According to r2SCAN meta-GGA, Zn₂Na₂O₃ (P4₃2₁2) (-1% biaxial strain in the (100) plane) has a volume of 13 Å³/atom. In the lab, unstrained Zn2Na2O3 (P21/c) shows a volume of 12.91 Å³/atom (diffraction).
According to GGA-PBEsol, C (Fd-3m) (-1% uniaxial strain along [110]) (remark: without LO-TO splitting) has a highest zone-center phonon of 1331 cm-1. Measurements on unstrained C (diamond, Fd-3m) find a highest zone-centre phonon of 1332 cm⁻¹ (single crystal, T2g, Raman).
At the GGA-PBE level, PbZn2S2Se (P3m1) shows a hole mass (harmonic mean over directions) of 0.686 m_e.
According to HSE06@PBE, t-ZrO₂ (-3% uniaxial strain along [001]) has a computed smallest direct gap of 5.825 eV. Experiment gives ZrO2 (tetragonal, P42/nmc) a smallest direct gap of 5.87 eV (film, nanostructure, 5 nm layers in Al2O3 nanolaminate, Al2O3 absorption subtracted, optical transmission and reflection).
According to r2SCAN meta-GGA, B19 CdMg has a computed band gap of 0.0 eV.
According to non-SCC DFTB (tight binding), alpha-quartz SiO2 (P3221) has an energy relative to the anatase structure of -312.9 meV/atom.
At the GGA-PBE level, SnGe₂O₆ (C222) (at 8 GPa) shows a volume of 13 Å³/atom.
At the revPBE level, PbCdNa₂ (F4̄3m) (remark: doubtful) shows a mean Fermi velocity of 6.745 10⁵ m/s.